Simulation summary

Within r2SCAN, orthorhombic HfN<sub>4</sub>Ti<sub>2</sub>Zr (space group Pmm2, #25) is found to have a unit cell dimension a of 3.056 Å, a lattice parameter b of 5.283 Å, a c of 5.296 Å, a calculated density of 8.184 g/cm^3 and an avg. NN distance r<sub>NN</sub> of 2.182 Å.
orthorhombic Al<sub>3</sub>As<sub>3</sub>Ga<sub>2</sub>Sb<sub>2</sub> (space group Imm2, #44) was studied in r2SCAN, where its unit cell dimension a equals 4.152 Å, its lattice parameter b equals 4.156 Å, its c equals 29.33 Å, its calculated density equals 4.519 g/cm^3 and its avg. NN distance r<sub>NN</sub> equals 2.529 Å.
Sc3As2S (space group Immm) (-2% biaxial strain in the (100) plane) was studied in r2SCAN, where its unit cell dimension a equals 3.858 Å, its lattice parameter b equals 5.286 Å, its c equals 11.21 Å, its calculated density equals 4.602 g/cm^3, its avg. NN distance r<sub>NN</sub> equals 2.643 Å and its shortest Sc nearest-neighbour distance equals 2.643 Å.
Within r2SCAN+D3(BJ), Sc3VO4Br4 (space group Fmm2) (at 6 GPa) is found to have a unit cell dimension a of 6.913 Å, a lattice parameter b of 7.658 Å, a c of 15.92 Å, a calculated density of 4.488 g/cm^3, an avg. NN distance r<sub>NN</sub> of 2.181 Å and a shortest V nearest-neighbour distance of 1.957 Å.
Ti2In (space group Cmcm) was studied in r2SCAN, where its unit cell dimension a equals 3.134 Å, its lattice parameter b equals 14.55 Å, its c equals 4.839 Å, its calculated density equals 6.338 g/cm^3, its avg. NN distance r<sub>NN</sub> equals 2.814 Å and its shortest In nearest-neighbour distance equals 2.875 Å.
tetragonal Co<sub>2</sub>FeSb (space group I4/mmm, #139) (-0.5% (001) biaxial strain) was studied in PBEsol, where its unit cell dimension a equals 3.873 Å, its c equals 6.718 Å, its calculated density equals 9.739 g/cm^3, its avg. NN distance r<sub>NN</sub> equals 2.563 Å, its shortest Fe nearest-neighbour distance equals 2.563 Å and its largest Fe–ligand distance in the first coordination shell equals 2.738 Å.
Within r2SCAN+D3(BJ), trigonal S<sub>7</sub>SeSn<sub>2</sub>Ta<sub>2</sub> (space group P3m1, #156) (-1.5% [11-20] uniaxial strain) is found to have a unit cell dimension a of 3.527 Å, a c of 24.00 Å, a calculated density of 5.852 g/cm^3, an avg. NN distance r<sub>NN</sub> of 2.515 Å, a shortest S nearest-neighbour distance of 2.481 Å and a largest S–ligand distance in the first coordination shell of 2.542 Å.
Within r2SCAN, orthorhombic AgAl<sub>2</sub>SiSr (space group Imm2, #44) is found to have a unit cell dimension a of 4.241 Å, a lattice parameter b of 4.425 Å, a c of 11.09 Å, a calculated density of 4.431 g/cm^3, an avg. NN distance r<sub>NN</sub> of 2.706 Å and an average nearest-neighbor distance around Ag (CN = 4) of 2.644 Å.
Within r2SCAN, hexagonal CoRhTa (space group P6<sub>3</sub>/mmc, #194) (-1.5% (0001) biaxial strain) is found to have a unit cell dimension a of 4.166 Å, a c of 5.341 Å, a calculated density of 14.18 g/cm^3, an avg. NN distance r<sub>NN</sub> of 2.494 Å, a shortest Rh nearest-neighbour distance of 2.671 Å and a largest Rh–ligand distance in the first coordination shell of 2.751 Å.
Within r2SCAN, trigonal GeSi<sub>5</sub> (space group P3m1, #156) (P = 0.5 GPa) is found to have a unit cell dimension a of 3.865 Å, a c of 9.458 Å, a calculated density of 2.892 g/cm^3, an avg. NN distance r<sub>NN</sub> of 2.356 Å, a shortest Si nearest-neighbour distance of 2.345 Å and a largest Si–ligand distance in the first coordination shell of 2.398 Å.
Experiment gives BaTe (phase not stated) at ambient pressure a density of 5.13 g/cm³ (cubic). Within r2SCAN, cubic barium monotelluride (space group Pm-3m, #221) (P = 6 GPa) is found to have a unit cell dimension a of 4.059 Å, a calculated density of 6.576 g/cm^3, an avg. NN distance r<sub>NN</sub> of 3.516 Å, a shortest Te nearest-neighbour distance of 3.516 Å, a largest Te–ligand distance in the first coordination shell of 3.516 Å and a volume strain ε<sub>V</sub> of -12.34 %.
Within r2SCAN, Na2SnTeO6 (space group R3) is found to have a unit cell dimension a of 5.342 Å, a c of 15.80 Å, a calculated density of 4.956 g/cm^3, an avg. NN distance r<sub>NN</sub> of 2.026 Å, a shortest Te nearest-neighbour distance of 1.929 Å and a largest Te–ligand distance in the first coordination shell of 1.957 Å.
β-BaHfO<sub>8</sub>P<sub>2</sub> (-1.5% (0001) biaxial strain) was studied in r2SCAN, where its unit cell dimension a equals 5.184 Å, its c equals 7.608 Å, its calculated density equals 4.743 g/cm^3, its avg. NN distance r<sub>NN</sub> equals 1.684 Å, its shortest P nearest-neighbour distance equals 1.505 Å and its largest P–ligand distance in the first coordination shell equals 1.536 Å.
monoclinic Cl<sub>6</sub>CsIn<sub>2</sub>Rb (space group Cm, #8) was studied in PBEsol (remark: doubtful), where its unit cell dimension a equals 15.06 Å.
Within PBEsol, monoclinic BrF<sub>2</sub>K (space group C2/m, #12) is found to have a unit cell dimension a of 7.408 Å, a lattice parameter b of 4.303 Å, a c of 6.004 Å, a calculated density of 2.801 g/cm^3, an avg. NN distance r<sub>NN</sub> of 2.148 Å and an average nearest-neighbor distance around Br (CN = 2) of 1.978 Å.
Within r2SCAN, tetragonal Ga<sub>2</sub>Ir<sub>3</sub>Zn (space group P4/mmm, #123) is found to have a unit cell dimension a of 3.015 Å, a c of 9.036 Å, a calculated density of 15.80 g/cm^3 and an avg. NN distance r<sub>NN</sub> of 2.590 Å.
InAl4PAs4 (space group Cm) was studied in HSE06, where its unit cell dimension a equals 13.41 Å, its lattice parameter b equals 4.044 Å, its c equals 9.921 Å, its calculated density equals 3.927 g/cm^3, its avg. NN distance r<sub>NN</sub> equals 2.443 Å and its lattice angle β of the conventional cell equals 119.6 degrees.
Within r2SCAN, Al2BP2As (space group P3m1) is found to have a unit cell dimension a of 3.710 Å, a c of 9.218 Å, a calculated density of 3.047 g/cm^3, an avg. NN distance r<sub>NN</sub> of 2.188 Å, a shortest B nearest-neighbour distance of 1.969 Å and a largest B–ligand distance in the first coordination shell of 1.969 Å.
Within PBEsol, trigonal PbSe<sub>3</sub>Sn<sub>2</sub> (space group P-3m1, #164) is found to have a unit cell dimension a of 4.243 Å, a c of 10.40 Å, a calculated density of 6.980 g/cm^3 and an avg. NN distance r<sub>NN</sub> of 2.989 Å.
monoclinic MgS<sub>6</sub>Sr<sub>5</sub> (space group C2/m, #12) (-1.2% [010] uniaxial strain) was studied in HSE06, where its unit cell dimension a equals 7.262 Å, its lattice parameter b equals 12.40 Å, its c equals 7.251 Å, its calculated density equals 3.528 g/cm^3, its avg. NN distance r<sub>NN</sub> equals 2.862 Å and its shortest Mg nearest-neighbour distance equals 2.797 Å.
tetragonal Se<sub>4</sub>SnZn<sub>2</sub> (space group I-4, #82) was studied in r2SCAN, where its unit cell dimension a equals 5.625 Å, its c equals 11.35 Å, its calculated density equals 5.230 g/cm^3, its avg. NN distance r<sub>NN</sub> equals 2.478 Å, its shortest Sn nearest-neighbour distance equals 2.554 Å and its largest Sn–ligand distance in the first coordination shell equals 2.554 Å.
rhombohedral BeSe<sub>4</sub>Zn<sub>3</sub> (space group R3m, #160) was studied in HSE06, where its unit cell dimension a equals 3.935 Å, its c equals 38.71 Å, its calculated density equals 5.001 g/cm^3 and its avg. NN distance r<sub>NN</sub> equals 2.374 Å.
Within r2SCAN, RbLaIn2Br6 (space group R3) is found to have a unit cell dimension a of 8.344 Å, a c of 20.62 Å, a calculated density of 3.740 g/cm^3 and an avg. NN distance r<sub>NN</sub> of 3.057 Å.
Within r2SCAN, trigonal Ga<sub>2</sub>Ir<sub>2</sub>MgY (space group P-3m1, #164) (+1% (0001) biaxial strain) is found to have a unit cell dimension a of 4.359 Å, a c of 6.485 Å, a calculated density of 9.913 g/cm^3, an avg. NN distance r<sub>NN</sub> of 2.667 Å, a shortest Ir nearest-neighbour distance of 2.528 Å and a largest Ir–ligand distance in the first coordination shell of 2.777 Å.
Experiment gives unstrained TiS2 (P-3m1) a density of 3.22 g/cm³ (293 K). Within r2SCAN+D3(BJ), hexagonal titanium disulphide (space group P6<sub>3</sub>mc, #186) (+2.4% (0001) biaxial strain) is found to have a unit cell dimension a of 3.486 Å, a c of 11.47 Å, a calculated density of 3.081 g/cm^3, an avg. NN distance r<sub>NN</sub> of 2.435 Å, a shortest S nearest-neighbour distance of 2.433 Å and a largest S–ligand distance in the first coordination shell of 2.437 Å.
orthorhombic AsCaGePd<sub>2</sub> (space group Fmm2, #42) was studied in r2SCAN (remark: doubtful: the k-mesh, or the interpolation on it, may be too coarse), where its unit cell dimension a equals 6.101 Å and its lattice parameter b equals 6.055 Å.
tetragonal AlBe<sub>2</sub>CuTe<sub>4</sub> (space group I-42m, #121) (P = 3 GPa) was studied in r2SCAN, where its unit cell dimension a equals 5.745 Å, its c equals 11.57 Å, its calculated density equals 5.384 g/cm^3, its avg. NN distance r<sub>NN</sub> equals 2.466 Å, its shortest Te nearest-neighbour distance equals 2.437 Å and its largest Te–ligand distance in the first coordination shell equals 2.586 Å.
hexagonal FI<sub>2</sub>Y (space group P6<sub>3</sub>/mmc, #194) was studied in HSE06+D3, where its unit cell dimension a equals 4.074 Å, its c equals 15.95 Å, its calculated density equals 5.239 g/cm^3, its avg. NN distance r<sub>NN</sub> equals 2.769 Å, its shortest F nearest-neighbour distance equals 2.352 Å and its largest F–ligand distance in the first coordination shell equals 2.352 Å.
Experiment gives ZrO2 (P42/nmc) at ambient pressure a = 3.599, c = 5.159 Å (powder X-ray diffraction). Experiment gives ZrO2 (tetragonal, P42/nmc) at ambient pressure a density of 6.1 g/cm³. Within r2SCAN, ZrO2 (space group P42/nmc) (at 15 GPa) is found to have a unit cell dimension a of 3.539 Å, a c of 5.062 Å, a calculated density of 6.455 g/cm^3, an avg. NN distance r<sub>NN</sub> of 2.073 Å, a shortest O nearest-neighbour distance of 2.073 Å and a largest O–ligand distance in the first coordination shell of 2.073 Å.
CsRbMg2P2 (space group P4mm) was studied in r2SCAN, where its unit cell dimension a equals 4.505 Å, its c equals 8.305 Å, its calculated density equals 3.241 g/cm^3, its avg. NN distance r<sub>NN</sub> equals 2.942 Å and its average nearest-neighbor distance around Mg (CN = 4) equals 2.640 Å.
Within r2SCAN, orthorhombic Al<sub>2</sub>As<sub>4</sub>In<sub>3</sub>Sb (space group Imm2, #44) is found to have a unit cell dimension a of 4.252 Å, a lattice parameter b of 4.270 Å, a c of 30.12 Å, a calculated density of 4.979 g/cm^3 and an avg. NN distance r<sub>NN</sub> of 2.569 Å.
In experiments on unstrained Ni3Sn (P63/mmc), a = 5.295, c = 4.247 Å (diffraction). Ni3Sn (space group P63/mmc) (-0.8% biaxial strain in the (0001) plane) was studied in r2SCAN, where its unit cell dimension a equals 5.203 Å, its c equals 4.233 Å, its calculated density equals 9.865 g/cm^3, its avg. NN distance r<sub>NN</sub> equals 2.522 Å, its shortest Sn nearest-neighbour distance equals 2.602 Å and its largest Sn–ligand distance in the first coordination shell equals 2.631 Å.